Calculated properties

When Ba2GaS6Sb [Fm-3m, #225] is calculated with LDA, the ΔEf is -1.07 eV per atom.
We ran PET-OMat-S (machine-learned potential) on InScN2 [R3m] and found that its ΔEf is -0.81 eV per atom.
We ran MACE-MPA-0 (machine-learned potential) on LaScRu2O6 [R3] (remark: without LO-TO splitting) and found that its highest-frequency Γ mode without LO–TO splitting is 501 cm^-1.
We ran PBE+D3 on rock-salt barium sulfide ([001] axis strained uniaxially by -1%) and found that its theoretical electronic band gap is 2.15 eV. In experiments on unstrained BaS (Fm-3m), the band gap is 3.81 eV (an indirect gap, at an unstated temperature).
When a nanosheet of niobium disulfide is calculated with PBE, the DOS near EF (about ±0.2 eV) is 0.890 states/eV per atom and the mean 2D Young's modulus is 89.14 N/m.
We ran PBEsol on AuRbSe [Cmcm, #63] ((100) in-plane biaxial strain of +2.4%, no out-of-plane cell relaxation) and found that its hole effective mass (harmonic mean over directions) is 0.762 m0, its elastic strain energy is 3.700 meV atom⁻¹ and its average in-plane normal stress (+ tensile, − compressive) is 0.711 GPa.
We ran PBE on HfSiO4 [Cmmm] (on the lattice of TiSiO4) and found that its static relative permittivity is 17.2. As measured, unstrained HfSiO4 (amorphous) has a static permittivity of 15.
We ran MACE-MPA-0 (machine-learned potential) on Na2Sb2O3Se [Imm2] and found that its ΔEf is -1.21 eV per atom.
We ran PBE on δ-tungsten mononitride [P-6m2, #187] ((0001) in-plane biaxial strain of +2.4%, no out-of-plane cell relaxation) and found that its average nearest-neighbor distance ⟨dNN⟩ is 2.235 Å, its shortest W–X distance (X in the first shell) is 2.235 Å and its longest W bond length in the first coordination shell is 2.235 Å.
When Ca2In2O5 [Ima2, #46] is calculated with r2SCAN, the ΔEf is -2.38 eV per atom.
We ran LDA on CdIn2GeO6 [P-6m2] (remark: doubtful: it includes the strain energy of another functional's geometry) and found that its ΔEf is -1.55 eV per atom.
We ran PBEsol on neodymium cuprate [I4/mmm, #139] (-1.5% (001) biaxial strain) and found that its magnetization M is 0.81 μ_B/atom.